First-principles data

[DFT-PBE] B3BiAsSb (P3m1): formation energy per atom = 0.48 eV atom⁻¹
[HSE06@PBE] K4PbCTe (R3m), on the lattice of K4PbCSe: theoretical direct gap Eg,dir = 1.494 eV
[DFT-PBEsol] Sc2InGaO6 (P-3m1), +1.6% biaxial strain in the (0001) plane: mh* (harmonic average over directions) = 0.636 mₑ, strain energy = 7.351 meV per atom, average in-plane normal stress (+ tensile, − compressive) = 6.001 GPa
[DFT-r2SCAN] Ag-Cu-Al compound AgCuAl2 (P2/m), (001) biaxial strain, ε = -1.2%: D(EF) = 0.289 states/eV per atom, average band velocity magnitude at EF = 9.148 10⁵ m/s, strain energy = 2.129 meV per atom, average in-plane normal stress (+ tensile, − compressive) = -1.706 GPa
[PET-OMat-S (machine-learned potential)] LaAgOS (P3m1), -1.6% biaxial strain in the (0001) plane (remark: without LO-TO splitting): ω_max(Γ) = 285 cm⁻¹
[DFT-PBE] hafnium tungsten tantalum carbide HfWTaC3 (P-3m1), pressure: 15 GPa: mean atomic volume = 10.8 Å3/atom
[PBEsol+D3(BJ)] zinc tin nitride (P-6m2): mean atomic volume = 14.2 Å3/atom
[WC] titanium vanadium silicide TiVSi2 (Pmm2): electronic DOS in a window of about ±0.2 eV centered on the Fermi energy = 0.589 states/eV per atom, average band velocity magnitude at EF = 4.451 10⁵ m/s
[DFT-r2SCAN] lithium niobate (C2/m) (remark: doubtful: it includes the strain energy of another functional's geometry): formation energy per atom = -2.65 eV atom⁻¹; vs lab value: LiNbO3 (rhombohedral, R3c): formation enthalpy -1342 kJ/mol (powder, 298 K, oxide melt solution calorimetry with thermochemical cycle)
[DFT-r2SCAN] In4Ga4P5As3 (Cm), Cm chemical order, 58% hetero-pairs (remark: doubtful: it includes the strain energy of another functional's geometry): relative energy vs. the Cm ordering with 50% heteroatomic pairs = -0.833 meV per atom
[PBE+D3] Mg-Li-Au compound Mg3Li2Au (P-3m1), (10-10) biaxial strain, ε = +1.5%: electronic DOS in a window of about ±0.2 eV centered on the Fermi energy = 0.340 states/eV per atom, strain energy = 2.225 meV per atom, average in-plane normal stress (+ tensile, − compressive) = 1.202 GPa
[DFT-r2SCAN] barium lead titanium oxide BaPbTi2O6 (Pmm2), uniaxial strain ε = +2% along [001] (remark: doubtful): mh* (harmonic average over directions) = 0.910 mₑ